Computed values

[PET-OMAD-S (machine-learned potential)] 2H-SiGe, -1.2% (11-20) biaxial strain (remark: without LO-TO splitting): maximum zone-center phonon frequency (no LO-TO splitting) = 406 1/cm [lab value: Si0.5Ge0.5 (diamond-type random alloy, Fd-3m): highest zone-centre phonon 490 cm⁻¹ (film, 300 K, Raman scattering)]
[GLLB-SC] trigonal diindium trisulfide (P-3m1, No. 164), +1% (0001) biaxial strain: computed band gap Eg = 1.34 eV [lab value: In2S3 (γ, P-3m1): optical gap 1.44 eV (300 K, Sb-doped, absorption)]
[r²SCAN] rhombohedral Zr6TiN7 (R-3m, No. 166), +1% (0001) biaxial strain: DOS near EF (about ±0.4 eV) = 0.329 states/eV per atom
[GGA-PBEsol] Ge5Si11 (Pm), -0.5% biaxial strain in the (001) plane: mean atomic volume = 20.8 A^3/atom
[rev-vdW-DF2] tetragonal ZnPbO2 (P4mm, No. 99), under uniaxial strain of -0.8% in the [110] direction: a = 3.995 Å, lattice parameter c = 4.102 Å, D_calc = 7.726 g/cc, average nearest-neighbor distance ⟨dNN⟩ = 2.113 Å, minimum distance from Pb to its nearest neighbors = 2.369 Å, longest Pb–X distance (X = first-shell neighbor) = 2.369 Å
[GGA-PBEsol] monoclinic FeIrPtNi (P2/m, No. 10), lattice fixed to that of FeCoPtNi: DOS near EF (about ±0.2 eV) = 1.092 states/eV per atom, mean carrier speed at the Fermi energy = 3.491 10⁵ m/s, spin polarization around the Fermi energy = -21.22 %, maximum spin magnetic moment on a single atom = 2.532 μ_B
[HSE06@PBE] Al5Ga3Te4Se4, 2D slab: computed direct band gap = 1.921 eV
[LDA] orthorhombic zinc germanium dinitride (Pna21, No. 33): mean atomic volume = 11.0 A^3/atom [lab value: volume 11.40 Å³/atom (diffraction)]
[PBE+D3(BJ)] hexagonal GaBNP (P-6m2, No. 187), under uniaxial strain of +1.6% in the [11-20] direction: strain energy = 4.187 meV per atom, stress along the uniaxial loading direction (positive for tension) = 5.683 GPa
[PET-MAD-S 1.6 (machine-learned potential)] orthorhombic Sr3PbF8 (Cmmm, No. 65): mean atomic volume = 16.5 A^3/atom
[r²SCAN] trigonal Ga6Al2P7As (P3m1, No. 156), +2.25% (0001) biaxial strain: strain perpendicular to the (0001) plane = -0.789 %
[r²SCAN] trigonal MgCdZn2S4 (P3m1, No. 156), -1% (0001) biaxial strain: strain perpendicular to the (0001) plane = 0.722 %
[MACE-MPA-0 (machine-learned potential)] Pd3PtNi8 (C2/m): ΔHf = 0.02 eV/atom
[GGA-PBE] orthorhombic TiV3O8 (Imm2, No. 44): mean atomic volume = 10.2 A^3/atom
[GGA-PBEsol] InGaS2, 2D slab, under an in-plane biaxial strain of +0.5% (remark: doubtful): ionisation energy = 6.51 eV
[r²SCAN] orthorhombic CoPd3Ge2 (Amm2, No. 38): DOS near EF (about ±0.2 eV) = 0.531 states/eV per atom, spin polarization around the Fermi energy = -23.16 %, maximum spin magnetic moment on a single atom = 2.011 μ_B
[GGA-PBEsol] defect chalcopyrite zinc indium selenide, +1% (001) biaxial strain: strain energy = 0.812 meV per atom, average in-plane stress (tensile positive) = 0.482 GPa
[PBE+D3(BJ)] monoclinic GeSSe (P21/m, No. 11): mean atomic volume = 20.8 A^3/atom
[GGA-PBEsol] rhombohedral MgBeSe2 (R-3m, No. 166): mean atomic volume = 17.3 A^3/atom
[GGA-PBE] rhombohedral AlBi2FeO6 (R3, No. 146): mean atomic volume = 12.3 A^3/atom
[MACE-MPA-0 (machine-learned potential)] tetragonal LaMnMg2 (P4/mmm, No. 123): mean atomic volume = 23.5 A^3/atom
[GGA-PBE] SiC (P3m1): hole effective mass (harmonic mean over directions) = 0.563 m_0 [lab value: SiC (4H, P63mc): hole mass 1 m_e (300 K)]
[GGA-PBE] monoclinic LaAlTa2O8 (C2, No. 5) (remark: doubtful): hole effective mass (harmonic mean over directions) = 2.719 m_0
[LDA] rhombohedral CuGaOTe (R3m, No. 160), pressurized to 2 GPa: mean atomic volume = 15.0 A^3/atom
[GGA-PBE] tetragonal Fe5Co4Pt (P4/mmm, No. 123): ΔHf = -0.08 eV/atom
[GGA-PBEsol] double perovskite Cs2AgInF6: a = 9.012 Å, D_calc = 5.467 g/cc, average nearest-neighbor distance ⟨dNN⟩ = 2.345 Å
[r²SCAN] HAlO2 (Pa-3), +2.4% uniaxial strain along [001]: D_calc = 3.650 g/cc, average nearest-neighbor distance ⟨dNN⟩ = 1.371 Å, minimum distance from O to its nearest neighbors = 1.182 Å, longest O–X distance (X = first-shell neighbor) = 1.182 Å, strain averaged over the two transverse directions = -0.441 % [lab value: unstrained HAlO2 (diaspore, Pnma): density 3.4 g/cm³ (specific gravity)]
[SevenNet-0 (machine-learned potential)] L10 CoNi, pressurized to 10 GPa (remark: without LO-TO splitting): maximum zone-center phonon frequency (no LO-TO splitting) = 311 1/cm
[GGA-PBEsol] orthorhombic hafnium(IV) oxide (Pbca, No. 61): K0 = 195 GPa [lab value: bulk modulus 220 GPa (at room temperature, by x-ray diffraction under pressure)]
[mBJ] tetragonal PbAl2SnO6 (I-42m, No. 121): computed direct band gap = 2.610 eV
[HSE06@PBE] CuPt-ordered InGaP2 (R3m, No. 160), +0.75% (0001) biaxial strain: computed band gap Eg = 1.17 eV [lab value: unstrained InGaP2 (CuPt-ordered, R3m): band gap 1.8 eV (298 K, approximate, spontaneously ordered sample)]
[r2SCAN+D3(BJ)] hexagonal zinc silicon nitride (P-6m2, No. 187): mean atomic volume = 11.4 A^3/atom